HISS run on CrGe in P2_13, cubic finished: calculated E_gap = 0.00 eV
r²SCAN run on GeS2 in Fdd2, orthorhombic finished: formation energy per atom = -0.43 eV/atom; vs measured: GeS2 (P21/c): formation enthalpy = -125 kJ/mol (at 298 K, by fluorine bomb calorimetry)
r²SCAN run on RhAl3 in C2/c, monoclinic finished: atomic volume = 14.5 Å³/atom
PET-OMat-S (machine-learned potential) run on Mo2Co2PtNi in P4/mmm finished: atomic volume = 13.3 Å³/atom
HSE06 run on GdGa3O6 in C2/m, monoclinic finished: atomic volume = 12.5 Å³/atom
HSE06 run on Sr3CaRh4Sn4 in I4mm, tetragonal finished: calculated E_gap = 0.00 eV
optB86b-vdW run on Sr2SnS3 in C2/c, monoclinic (remark: doubtful) finished: harmonic mean of the directional hole effective masses = 0.560 m₀
HSE06 run on Cs2CaI4 in I4/mmm, tetragonal, +1.6% biaxial strain in the (001) plane finished: calculated direct band gap = 4.884 eV
HSE06 run on ordered Hg0.4Zn0.6S in R3m, rhombohedral finished: calculated E_gap = 1.32 eV
r²SCAN run on Ge2Sn4Se5Te in P3m1, trigonal, -0.5% biaxial strain in the (11-20) plane finished: lattice constant a = 4.153 Å, unit-cell parameter c = 21.72 Å, mass per unit volume = 5.827 g cm⁻³, mean nearest-neighbour (NN) spacing = 2.806 Å, shortest Ge nearest-neighbour distance = 2.707 Å, longest Ge bond length in the first coordination shell = 3.121 Å
MS2 run on Co2TaSi2 in I4/mmm, tetragonal finished: N(E) within ~0.2 eV of EF = 0.402 states/eV per atom
SevenNet-l3i5 (machine-learned potential) run on MgCdCa2O4 in R3m finished: lowest zone-centre optic mode frequency (negative when imaginary) = 51.78 cm⁻¹
HSE06 run on BaGeSb in P-6m2, hexagonal finished: calculated E_gap = 0.00 eV
PBEsol run on Be2Zn3S5 in R3m, rhombohedral finished: formation energy per atom = -0.89 eV/atom
PBEsol run on Ca2IrO3 in Immm, orthorhombic (remark: without LO-TO splitting) finished: highest Γ-point phonon frequency = 855 cm⁻¹
SevenNet-0 (machine-learned potential) run on SrHOCl in P6_3mc, hexagonal finished: formation energy per atom = -2.20 eV/atom